First-principles data

When ordered Sn₀.₅Ge₀.₂₅Si₀.₂₅ (Pmm2) (P = 1 GPa) is calculated with mBEEF, the density of states N(E) averaged over approximately EF ± 0.2 eV is 0.025 states/eV per atom.
When AgCuIn₂SeS₃ (P1) is calculated with r2SCAN, the mean atomic volume is 23.6 Å^3/atom.
When RbK3S2 (P-4m2) is calculated with PBEsol, the electron effective mass is 0.35 m₀.
When Ba₂LaTaO₆ (R3̄) (-2.4% biaxial strain parallel to (101̄0)) is calculated with HSE06 (remark: without LO-TO splitting), the top zone-centre optical mode is 809 cm-1.
When Pt2ZnAl (P4/mmm) is calculated with r2SCAN+SOC, the formation energy from the elements is -0.80 eV/atom.
We ran SCAN on ordered Cd₀.₂₅Zn₀.₇₅O (P4̄m2) and found that its calculated band gap is 0.58 eV. Experimentally, Cd0.25Zn0.75O (alloy, P63mc) has a band gap of 2.46 eV (film, near-band-edge luminescence).
We ran AM05 on LiNa₂CuO₂ (I4/mmm) and found that its mean atomic volume is 14.2 Å^3/atom.
When wurtzite Si₀.₅Ge₀.₅ (P = 1 GPa) is calculated with HSE06, the mean atomic volume is 21.1 Å^3/atom.